Calculations on Ti₃Ni₃Ge₂Si (Imm2) (on the lattice of Ti3Pt3Ge2Si) with r2SCAN yield a theoretical band-gap energy of 0.60 eV. With r²SCAN+D3(BJ), we obtain for PtNb2S6 (C2/m) (-2.4% biaxial strain in the (001) plane) a theoretical band-gap energy of 0.00 eV. With HSE06, we obtain for Ag₂SnSiTe₄ (P1) (+1.5% uniaxial strain along [010]) a theoretical band-gap energy of 0.43 eV. With r2SCAN, we obtain for Cd3Zn4SSe6 (Cm) (+1.5% uniaxial strain along [010]) a theoretical band-gap energy of 1.42 eV. Calculations on HfIr5Al4 (P4/mmm) with vdW-DF-C09 yield a theoretical band-gap energy of 0.00 eV. Calculations on La₂Ru₂CPb₂ (C2/m) (at 1 GPa) with r2SCAN yield a theoretical band-gap energy of 0.00 eV. With r2SCAN, we obtain for C₁₀HgMn₂O₁₀ (P1̄) (at 4.5 GPa) a theoretical band-gap energy of 3.15 eV. Calculations on W₂B (I4/mcm) (+3.6% shear strain between [001] and [100]) with HSE06 yield a theoretical band-gap energy of 0.00 eV. When unstrained W2B (I4/mcm) is measured, the band gap is 0 eV (a metal, no gap). With TASK, we obtain for Ba₃SrPb₂O₈ (Amm2) a theoretical band-gap energy of 2.16 eV. Calculations on ZrNbSe₄ (P2/m) (-1.5% uniaxial strain along [001]) with LDA yield a theoretical band-gap energy of 0.00 eV. Calculations on ScInBr6 (Fm-3m) with HSE06 yield a theoretical band-gap energy of 1.98 eV. Calculations on Ag₂Al₂S₃Te (C2) (+1.6% uniaxial strain along [001], other dimensions held) with evGW0@r²SCAN yield a theoretical band-gap energy of 2.88 eV. Calculations on SnCd₂S₂Se (I4mm) (+0.75% biaxial strain in the (110) plane) with PBEsol yield a theoretical band-gap energy of 0.00 eV. Calculations on BaIn₂O₄ (R3̄m) with HSE06+D3 yield a theoretical band-gap energy of 2.39 eV. Measurements on BaIn2O4 (monoclinic, P21/c) find a band gap of 2.8 eV (powder, diffuse reflectance). Calculations on BaMg2Au2 (I4/mmm) (-0.75% uniaxial strain along [001]) with LDA yield a theoretical band-gap energy of 0.00 eV. Calculations on Au₈Ag₂InGa (C2/m) (Immm order) with PBEsol yield a theoretical band-gap energy of 0.00 eV. With r2SCAN, we obtain for TiNbSn2As2 (P4mm) (+4.5% biaxial strain in the (001) plane) a theoretical band-gap energy of 0.00 eV. Calculations on La₄Pd₃Rh (P1̄) (P1 order with 25% unlike pairs) with HSE06 yield a theoretical band-gap energy of 0.00 eV. With HSE06, we obtain for Ti4PdPtNi2Si4 (Pm) (on the lattice of Hf4PdPtNi2Si4) a theoretical band-gap energy of 0.91 eV. With N12, we obtain for RuPt₄NiSi₄ (Amm2) (-0.5% uniaxial strain along [100]) a theoretical band-gap energy of 0.00 eV. With HSE06+D3(BJ), we obtain for TiMo₂S₆ (Cm) a theoretical band-gap energy of 0.43 eV. With TASK, we obtain for CS₂ (P4₂/mnm) (at 1 GPa) a theoretical band-gap energy of 3.55 eV. Calculations on Zr2ScNi3 (Immm) with r2SCAN yield a theoretical band-gap energy of 0.00 eV. Calculations on PbCd2S3 (P3m1) (on the lattice of PbCd2Se3) with PBEsol0 yield a theoretical band-gap energy of 2.46 eV.